Computed values

Cu2PbGeS4 [I-4], -2.4% biaxial strain in the (001) plane by r²SCAN => volume 21 Å³ per atom
TiTaMo₄ [P2/m, #10] by GGA-PBE => volume 16 Å³ per atom
Mg₅CuO₆ [P2/m, #10] by MACE-MPA-0 (machine-learned potential) => volume 10 Å³ per atom
Na₂HgGeO₄ [Pmm2, #25] by SevenNet-0+D3(BJ) (machine-learned potential) => volume 12 Å³ per atom
BaTiO₃ [Amm2, #38], [001] axis strained uniaxially by +1.5% by PET-OMat-S+D3(BJ) (machine-learned potential) => volume 13 Å³ per atom [measured: unstrained BaTiO3 (Amm2): volume 12.87 Å³/atom (diffraction)]
Fe3MnPtNi [P4mm] by PET-OMat-S (machine-learned potential) => volume 12 Å³ per atom
HfTaC₂ [P4/mmm, #123], pressure: 5 GPa by r²SCAN => volume 12 Å³ per atom
BAs [P6₃/mmc, #194], (0001) in-plane biaxial strain of +0.5% by rev-vdW-DF2 => volume 18 Å³ per atom [measured: unstrained BAs (F-43m): volume 13.63 Å³/atom (diffraction)]
bilayer Ruddlesden-Popper Sr₃Mo₂O₇ by GGA-PBEsol => volume 13 Å³ per atom
TlScS₂ [P6₃/mmc, #194] by LDA => volume 22 Å³ per atom
SnSeTe [P3m1, #156] by PBE+D3(BJ) => volume 27 Å³ per atom
Al2PAs [R3m], +1% uniaxial strain along [0001] by GGA-PBEsol => volume 22 Å³ per atom